{"formula": "AgAuS", "sg": "#63", "xc": "DFT (PBEsol)", "remark": "without LO-TO splitting", "highest optical phonon frequency at Γ [cm⁻¹]": 301}
{"formula": "ordered Cd0.5Hg0.5S0.5Te0.5", "sg": "#25", "xc": "DFT (PBE)", "remark": "without LO-TO splitting", "highest optical phonon frequency at Γ [cm⁻¹]": 220}
{"formula": "CuO6Si2Sn", "sg": "#15", "xc": "SevenNet-0 (machine-learned potential)", "remark": "without LO-TO splitting", "highest optical phonon frequency at Γ [cm⁻¹]": 1022}
{"formula": "NaSb2Se4Tl", "sg": "#12", "case": "+1% uniaxial strain along [001]", "xc": "SevenNet-0 (machine-learned potential)", "remark": "without LO-TO splitting", "highest optical phonon frequency at Γ [cm⁻¹]": 165}
{"formula": "La4O2S2Se3", "sg": "#38", "xc": "MACE-MPA-0 (machine-learned potential)", "remark": "without LO-TO splitting", "highest optical phonon frequency at Γ [cm⁻¹]": 378}
{"formula": "MgAlCH", "sg": "#123", "xc": "PBE+D3", "remark": "without LO-TO splitting", "highest optical phonon frequency at Γ [cm⁻¹]": 887}
{"formula": "Co3Pd2", "sg": "#139", "xc": "EAM (force field)", "remark": "without LO-TO splitting", "highest optical phonon frequency at Γ [cm⁻¹]": 285}
{"formula": "BiS2Tl", "sg": "#166", "xc": "revPBE", "remark": "without LO-TO splitting", "highest optical phonon frequency at Γ [cm⁻¹]": 230}
{"formula": "CuTi", "sg": "#166", "xc": "EAM (force field)", "remark": "doubtful: it relaxed to a cell whose proportions differ from the given one's by over 8%; without LO-TO splitting", "highest optical phonon frequency at Γ [cm⁻¹]": 283}
{"formula": "AsIn2N", "sg": "#115", "xc": "revPBE+D3(BJ)", "remark": "without LO-TO splitting", "highest optical phonon frequency at Γ [cm⁻¹]": 414}
{"formula": "ordered Sn0.25Ge0.75O2", "sg": "#71", "xc": "DFT (PBEsol)", "remark": "without LO-TO splitting", "highest optical phonon frequency at Γ [cm⁻¹]": 819}
{"formula": "CN4TaW4", "sg": "#187", "xc": "PET-OMAD-S (machine-learned potential)", "remark": "without LO-TO splitting", "highest optical phonon frequency at Γ [cm⁻¹]": 669}
{"formula": "HfSSe", "case": "two-dimensional structure", "xc": "DFT (PBEsol)", "remark": "without LO-TO splitting", "highest optical phonon frequency at Γ [cm⁻¹]": 309}
{"formula": "CSn7", "sg": "#215", "xc": "DFT (PBE)", "remark": "without LO-TO splitting", "highest optical phonon frequency at Γ [cm⁻¹]": 405}
{"formula": "F3N3Sc4", "sg": "#5", "xc": "PET-MAD-S 1.6 (machine-learned potential)", "remark": "without LO-TO splitting", "highest optical phonon frequency at Γ [cm⁻¹]": 681}
{"formula": "As4Ru", "sg": "#2", "xc": "PET-OMAD-S (machine-learned potential)", "remark": "without LO-TO splitting", "highest optical phonon frequency at Γ [cm⁻¹]": 294}
{"formula": "ordered In0.5Ga0.5Se0.5Te0.5", "sg": "#160", "case": "+3% biaxial strain in the (0001) plane", "xc": "PBE+D3(BJ)", "remark": "without LO-TO splitting", "highest optical phonon frequency at Γ [cm⁻¹]": 240}
{"formula": "cubic perovskite AlLaO3", "xc": "DFT (PBE)", "remark": "without LO-TO splitting", "highest optical phonon frequency at Γ [cm⁻¹]": 648}
{"formula": "ordered Ga0.75Al0.25N", "sg": "#215", "case": "-0.8% biaxial strain in the (001) plane", "xc": "DFT (PBEsol)", "remark": "without LO-TO splitting", "highest optical phonon frequency at Γ [cm⁻¹]": 699}
{"formula": "ordered Sn2.5Si0.5Pb2", "sg": "#160", "xc": "SevenNet-l3i5 (machine-learned potential)", "remark": "doubtful: it relaxed to a cell whose proportions differ from the given one's by over 8%; without LO-TO splitting", "highest optical phonon frequency at Γ [cm⁻¹]": 287}
{"formula": "CsLiN2Sn", "sg": "#115", "xc": "PET-OMat-S (machine-learned potential)", "remark": "without LO-TO splitting", "highest optical phonon frequency at Γ [cm⁻¹]": 510}
{"formula": "Lu2O7Si2", "sg": "#11", "xc": "MACE-MPA-0+D3(BJ) (machine-learned potential)", "remark": "without LO-TO splitting", "highest optical phonon frequency at Γ [cm⁻¹]": 1035}
{"formula": "ordered Sb2Se0.5S0.5", "sg": "#7", "xc": "MACE-MPA-0 (machine-learned potential)", "remark": "without LO-TO splitting", "highest optical phonon frequency at Γ [cm⁻¹]": 295}
{"formula": "HgTe", "sg": "P3221", "xc": "PET-OMat-S+D3(BJ) (machine-learned potential)", "remark": "without LO-TO splitting", "highest optical phonon frequency at Γ [cm⁻¹]": 167, "lab value": "HgTe (zinc blende, F-43m): highest zone-centre phonon = 116 cm⁻¹ (film, 1.5 K, resonant Raman scattering)"}